Computed values

At the PBEsol level, a two-dimensional (2D) nanosheet of SeTeW (-0.5% uniaxial strain along the shortest lattice vector) shows a strain-induced change in total energy of 0.284 meV per atom and a uniaxial membrane stress (negative in compression) of -0.561 N/m.
At the PBE+D3(BJ) level, trigonal MoReS8Ti2 in P3m1, trigonal (remark: doubtful) shows a spin polarization near EF of 12.49 %.
At the PBEsol level, Mn2SSe in P-6m2 shows a lowest optical phonon frequency at Γ (imaginary shown as negative) of 101.1 cm⁻¹.
Experiment gives SnV3 (Pm-3n) a band gap of 0 eV (a metal, no gap). At the LDA (VWN) level, A15 SnV3 in Pm-3n, cubic shows a calculated band gap Eg of 0.00 eV.